Calculated properties

With r²SCAN, we obtain for Ce2Pt6Ga (C2/m) (remark: the magnetic order is undecided) a largest atomic magnetic moment of 0.79 μB, a saturation magnetisation μ_0M_s of 0.00 T, a magnitude of the spin polarisation P at the Fermi energy of 0.00 % and an energy of the lowest non-ferromagnetic order relative to the ferromagnetic state of 0.0 meV per magnetic atom.
With r²SCAN, we obtain for Zr36O37 (Amm2) an E_form of -2.9 eV/atom.
Calculations on Ir2SnTe (Pmmn) with r²SCAN yield a net magnetic moment μ of 0.0 Bohr magnetons per atom.
Calculations on cerium monosilicide (Pnma) with r²SCAN (remark: the magnetic order is undecided) yield a largest atomic magnetic moment of 1.09 μB, a saturation magnetisation μ_0M_s of 0.35 T, a magnitude of the spin polarisation P at the Fermi energy of 16 % and an energy of the lowest non-ferromagnetic order relative to the ferromagnetic state of -2 meV per magnetic atom. Experiment gives it a saturation moment per atom of 0.875 μB (orthorhombic FeB-type, single crystal).
Calculations on Ba4MgAu5 (P21/m) with r²SCAN yield a cell volume per atom of 31 A^3/atom.
Calculations on the (01-18) surface of RhPdCu2ZnAl3 (R3m) with r²SCAN (remark: on the first side of (01−18), nearest to Rh) yield a r2SCAN H2(g) dissociative chemisorption barrier of 0.09 eV.
Calculations on Hf2Zr4Ru5Pd2Ag2 (I4/mmm) with r²SCAN yield an E_form of -0.6 eV/atom.
With r²SCAN, we obtain for Sc3Al5O12 (Ia-3d) a cell volume per atom of 10 A^3/atom.
With r²SCAN+U, we obtain for KAg23Ni7InF48 (P-1) a cell volume per atom of 14 A^3/atom.
Calculations on a (1 0 0)-oriented OsBeSi surface (Ama2) with r²SCAN (remark: may be polar) yield a surface energy γ of 2.3 J/m^2.
With HSE06+D3, we obtain for PbF3 (P2/c) a theoretical energy gap of 3.4 eV.
With r²SCAN, we obtain for CsNaSiAs2 (Fddd) a cell volume per atom of 30 A^3/atom.
Calculations on FrSiON (Cmce) with HSE yield a theoretical minimum direct band gap of 2.99 eV.
Calculations on Zn30GeTe24S5 (C2) with HSEsol yield a density of 5.56 g/cc and an energy relative to the most stable decomposition products of 62 meV/atom.
Calculations on Mg6VO8 (Fm-3m) with r²SCAN+U yield an E_form of -2.9 eV/atom.
With r²SCAN, we obtain for Cs2BaSiO4 (P213) a cell volume per atom of 20 A^3/atom.
With HSEsol, we obtain for Mg8Zn3GaSe12 (P1) an E_form of -1.2 eV/atom.
Calculations on the neutral Se vacancy (V_Se) in Ca6Ga2As2Se5 (R-3m) with r²SCAN+rVV10 yield a vacancy-induced change in total magnetic moment of 0.00 μB.
Calculations on NiSn (P63/mmc) with r²SCAN yield an E_form of -0.2 eV/atom. In the lab, NiSn (phase not stated) shows a formation enthalpy of -62.7 kJ/mol (298 K).
With r²SCAN, we obtain for perovskite CaMoO3 (spin-unpolarized) a density of 5.21 g/cc, an atomization energy per atom of 5.82 eV/atom and an electronic DOS g(E_F) of 0.504 per eV per atom. As measured, CaMoO3 (perovskite type, Pnma) has a density of 5.171 g/cm³ (X-ray cell volume).
With r²SCAN+rVV10, we obtain for a (0 1 0)-oriented CsMgScS3 surface (Cmcm) a semi-local DFT ionization potential (IP) of 3.47 eV and a CBM depth below vacuum (semi-local functional) of 0.97 eV.
With r²SCAN+rVV10, we obtain for Pb2SF2 (I4/mmm) a cell volume per atom of 19 A^3/atom.
Calculations on PdIn14Ge6S28 (P-1) with r²SCANh yield an E_form of -0.6 eV/atom.
Calculations on K on Ba's site in BaLaHOF2 (P4/nmm) with derived from HSE06, and from the study of a defect (r²SCAN+rVV10, against HSE06's band edges) yield an impurity acceptor level depth, measured from the closest band edge of 1.67 eV.